Task: estimate the r2SCAN result for BeSiP2 (Pna2_1).
Answer: volume 17 Å³ per atom

Q: What does HSE06 give for CoB (Pnma) (ε_biax = +0.8% in the (001) plane)?
A: The volume is 7 Å³ per atom.
In experiments on unstrained CoB (Pnma), the volume is 7.86 Å³/atom (diffraction).

Task: estimate the r2SCAN+rVV10 result for MgLaRu2Ge2 (P4mm).
Answer: volume 20 Å³ per atom

Task: estimate the HSE06 result for FeNiCo2Ge8 (Immm).
Answer: shear sound speed (polycrystalline) 2.774 km/s and Debye temperature from elastic constants 362.9 K

Task: estimate the optB86b-vdW result for tetradymite-type Bi2Te2Se (R-3m) (-1.5% [1-100] uniaxial strain).
Answer: strain energy per atom 1.206 meV atom⁻¹ and axial stress under uniaxial loading (tensile positive) -0.774 GPa

Q: What does r2SCAN give for CsC4N3 (P-1)?
A: The direction-averaged optical dielectric constant is 2.141 and the n∞ (orientational average) is 1.463.

Q: What does HISS give for ZrAgZnIn (P4mm) (remark: without LO-TO splitting)?
A: The highest optical phonon frequency at Γ is 187 cm-1.

Q: What does r2SCAN give for VPt (P4/nmm)?
A: The unit-cell parameter a is 3.171 Å, the ρ is 14.14 g/cm³, the average nearest-neighbor distance is 2.558 Å and the average bond length from V to its 10 closest atoms is 2.686 Å.

Task: estimate the HSE06+D3 result for ZrTiS6 (Pm).
Answer: computed E_gap 1.4 eV

Q: What does PBEsol give for Ga5P3As2 (Cm) (1 GPa) (remark: doubtful)?
A: The direction-averaged optical dielectric constant is 11.59 and the n∞ (orientational average) is 3.405.

Task: estimate the BEEF-vdW result for AgHg2GaTe4 (I-42m).
Answer: volume 35 Å³ per atom

Task: estimate the PBEsol result for MnP-type ZrTe (Pnma).
Answer: lowest Γ-point phonon frequency excluding acoustic modes (imaginary reported as negative) 76.42 cm-1

Task: estimate the HISS result for CuGa3As2Te2 (P-4m2).
Answer: computed direct band gap 1.314 eV and hole eff. mass (directional harmonic avg.) 0.201 m₀

Q: What does HSE06+D3 give for HfZrS3Se (Pm) (-2% uniaxial strain along [001])?
A: The lowest Γ-point phonon frequency excluding acoustic modes (imaginary reported as negative) is 65.39 cm-1.

Q: What does optB88-vdW give for NbZrTa2N4 (Pmm2)?
A: The N(E) within ~0.2 eV of EF is 0.353 states/eV per atom.

Q: What does TM give for chalcopyrite AuInS2?
A: The formation energy per atom is -0.2 eV/atom.

Q: What does r2SCAN give for K2YO6I (Fm-3m) (+3% biaxial strain in the (001) plane)?
A: The volume is 15 Å³ per atom.

Task: estimate the r2SCAN+D3(BJ) result for Cs2CaCl2I2 (I4/mmm).
Answer: formation energy per atom -2.4 eV/atom

Task: estimate the HSE06 result for La4Y2SnSiC2 (I4/mmm).
Answer: N(E) within ~0.4 eV of EF 0.420 states/eV per atom, Hill shear modulus 51.62 GPa, VRH Young's modulus 125.4 GPa, maximum zone-centre vibrational frequency of the computational cell 459.9 cm-1, Poisson's ratio (Hill) 0.215 and polycrystalline P-wave velocity 4.970 km/s

Q: What does HSE06 give for TiIrGe (P-6m2) (+1.5% [0001] uniaxial strain)?
A: The N(E) within ~0.2 eV of EF is 0.554 states/eV per atom, the ⟨vF⟩ is 5.065 10⁵ m/s, the strain energy per atom is 2.977 meV atom⁻¹ and the axial stress under uniaxial loading (tensile positive) is 4.571 GPa.

Q: What does PBEsol give for GaAlP2 (I-42d)?
A: The lowest Γ-point phonon frequency excluding acoustic modes (imaginary reported as negative) is 109.9 cm-1, the orientation-averaged phonon thermal conductivity at 300 K is 39.91 W m⁻¹ K⁻¹, the lattice contribution to the thermal conductivity normal to the c axis at 300 K is 40.14 W m⁻¹ K⁻¹, the phonon thermal conductivity along the c-axis at 300 K is 39.45 W m⁻¹ K⁻¹ and the lattice thermal conductivity (κxx + κyy + κzz)/3 at 300 K with one isotope per element is 40.55 W m⁻¹ K⁻¹.

Task: estimate the PBEsol result for MgZr2C (R-3m).
Answer: lowest Γ-point phonon frequency excluding acoustic modes (imaginary reported as negative) 120.6 cm-1, phonon contribution to the basal-plane electrical resistivity at 300 K 17.16 μΩ cm, phonon-induced electrical resistivity in the c direction at 300 K 29.46 μΩ cm, λ 0.153 and electronic MFP λe (T = 300 K) 14.57 nm

Task: estimate the PBEsol result for ScGaZnO4 (R3m) (ε_biax = +1.5% in the (0001) plane).
Answer: static dielectric constant ε0 17

Q: What does LDA give for Cd2Cl3Br (Pmm2)?
A: The hole eff. mass (directional harmonic avg.) is 2.916 m₀.

Q: What does HSE03 give for PdNi2AgCu2 (Cmmm) (remark: doubtful)?
A: The lowest Γ-point phonon frequency excluding acoustic modes (imaginary reported as negative) is -53.97 cm-1.

Task: estimate the PBEsol result for Au3Sn2In (P-6m2).
Answer: volume 22 Å³ per atom

Task: estimate the r2SCAN result for Ba4SrTe5 (R-3m).
Answer: unit-cell parameter a 4.943 Å, c lattice constant 60.59 Å, ρ 4.955 g/cm³ and average nearest-neighbor distance 3.485 Å

Task: estimate the r2SCAN result for SrRuHgH6 (R3m).
Answer: lowest Γ-point phonon frequency excluding acoustic modes (imaginary reported as negative) 35.07 cm-1

Q: What does PET-MAD-S 1.6 (machine-learned potential) give for In3Al2P3As2 (Imm2) (-2% biaxial strain in the (001) plane)?
A: The volume is 24 Å³ per atom.

Task: estimate the HISS result for VAl (Cmmm).
Answer: N(E) within ~0.2 eV of EF 0.318 states/eV per atom and ⟨vF⟩ 5.336 10⁵ m/s

Q: What does PET-MAD-S 1.6 (machine-learned potential) give for MgZn4Se5 (I-4m2)?
A: The formation energy per atom is -1.0 eV/atom.

Task: estimate the SevenNet-0+D3(BJ) (machine-learned potential) result for H3OCl (R3m).
Answer: formation energy per atom -1.0 eV/atom